Simulation summary

Compound & Space group & System & Functional & Calculated band-gap energy [eV] & experimental value \\
\hline
CdMg$_{4}$O$_{6}$Zn & No. 6 & biaxially strained by +1% in the (001) plane, cell otherwise fixed & DFT-r2SCAN & 3.09 & - \\
O$_{5}$Ta$_{2}$ & No. 59 & - & PBE0@PBE & 4.76 & O5Ta2 (Amm2): band gap = 4.0 eV (powder, diffuse reflectance) \\
CuRh & No. 65 & under 3 GPa & revTPSS & 0.00 & - \\
AgNi & No. 166 & biaxially strained by +2% in the (11$\bar{2}$0) plane & DFT-PBEsol & 0.00 & - \\
CdGeO$_{6}$SiZn & No. 146 & - & PBE0@PBE & 4.95 & - \\
Cl$_{9}$In$_{5}$ & No. 167 & biaxially strained by +2.4% in the (0001) plane & DFT-HSE06 & 3.71 & - \\
AlGa2N3 & Imm2 & +1.5% biaxial strain in the (001) plane, other dimensions held & PBE0@PBE & 4.19 & AlGa2N3 (alloy, P63mc): band gap = 4.09 eV (film, photoluminescence peak) \\
CHfNNb & No. 123 & with the lattice vectors of TiNbCN & LDA+SOC & 0.00 & - \\
SZn & No. 186 & - & RPBE & 2.41 & SZn (β, zincblende, F-43m): band gap = 3.84 eV \\
AsBaClMn & No. 8 & biaxially strained by +1.2% in the (001) plane & rev-vdW-DF2 & 0.48 & - \\
cubic PbTiO3 & Pm-3m & at 5 GPa & DFT-PBE & 1.61 & - \\
WMo2Si6 & C222 & +3% biaxial strain in the (010) plane, other dimensions held & DFT-PBE & 0.00 & - \\
In3ScAl2N6 & P31m & - & DFT (LDA) & 1.48 & - \\
Na$_{2}$O$_{3}$Pt & No. 70 & biaxially strained by -1% in the (001) plane & WC & 1.41 & - \\
Sr2ZrTiO6 & I4/m & - & DFT-PBEsol & 2.73 & - \\
MoSSe & P-6m2 & -0.8% biaxial strain in the (0001) plane & HSE06@PBE & 1.23 & MoSSe (P3m1): optical gap = 1.68 eV (film, 1 layer, photoluminescence) \\
cubic O$_{2}$Zr & No. 225 & - & DFT-PBEsol & 3.36 & band gap = 5.8 eV (cubic fluorite, indirect) \\
β-Si3N4 & P63/m & started as P63/m & revPBE+D3(BJ) & 4.37 & Si3N4 (amorphous): band gap = 5.0 eV (stoichiometric) \\
CsP$_{2}$S$_{6}$Tl & No. 44 & - & mBJ & 2.58 & - \\
Sb$_{2}$Zn$_{3}$ & No. 224 & - & DFT-r2SCAN & 0.00 & - \\
O$_{4}$SiZr & No. 125 & [100]–[001] shear strain: +3% & DFT-PBE & 3.37 & unstrained O4SiZr (phase not stated): band gap = 6.5 eV \\
HfO$_{6}$RuSr$_{2}$ & No. 87 & uniaxially strained by +2.4% along [110], zero transverse strain & revPBE & 0.00 & - \\
phenacite-type Ge$_{3}$N$_{4}$ & - & starting from the P63 structure & HSEsol & 3.67 & - \\
NiPd$_{2}$PtSi$_{4}$ & No. 6 & - & DFT-r2SCAN & 0.00 & - \\